Computed values

[MS0] monoclinic ClPTa in Cm, no. 8, +2% biaxial strain parallel to (001), zero out-of-plane strain: electronic DOS in a window of about ±0.2 eV centered on the Fermi energy = 0.254 states/eV per atom
[PET-OMat-S (machine-learned potential)] trigonal CaLi₂Pb₂Y in P3̄m1, no. 164: volume per atom = 25.4 Å3/atom
[optB88-vdW] 1T-HfSe₂ in P3̄m1, no. 164, uniaxial [0001] strain of -1.5%: electron band mass = 0.46 m₀
[rVV10] triclinic C₁₀H₁₄O₄Pt in P1̄, no. 2 (remark: doubtful): hole conductivity effective mass (directional harmonic mean) = 2.335 m₀
[r2SCAN] tetragonal Ni₃Pt in I4/mmm, no. 139, non-spin-polarized: a-axis length = 3.621 Å, lattice parameter c = 7.148 Å, volumetric mass density = 13.15 g/cm³, mean nearest-neighbour distance = 2.544 Å
[r2SCAN+rVV10] triclinic C₁₆H₁₄IN₃S₂ in P1, no. 1: hole conductivity effective mass (directional harmonic mean) = 8.273 m₀
[LDA] orthorhombic Cl in Pbca, no. 61: volume per atom = 23.0 Å3/atom; vs expt.: Cl (Cmce): volume 28.35 Å³/atom (100 K, diffraction)
[PBEsol+DMFT] trigonal CNb₂ in P3̄m1, no. 164, (112̄0) in-plane biaxial strain of +2%: largest long-lived d-shell local moment in the paramagnetic state = 0.023 μB, largest instantaneous d-shell moment m_inst = 1.684 μB, quasiparticle mass renormalization = 1.085
[r2SCAN] Al3B4P5As2 in Imm2: a-axis length = 3.489 Å, lattice constant b = 3.501 Å, lattice parameter c = 36.07 Å, volumetric mass density = 3.233 g/cm³, mean nearest-neighbour distance = 2.150 Å
[HSE06] VOF in P41212: maximum spin magnetic moment on a single atom = 1.640 μB
[MACE-MPA-0 (machine-learned potential)] Mg2SrUO6 in R-3: polycrystalline shear modulus in the Voigt-Reuss-Hill approximation = 48.45 GPa, Young's modulus E in the Hill approximation = 127.1 GPa, c11 = 183.8 GPa, c12 = 75.56 GPa, c13 = 68.61 GPa, c33 = 221.1 GPa
[PBEsol] rhombohedral B₂GaO₆Y in R3̄, no. 148: bulk modulus B_0 = 171 GPa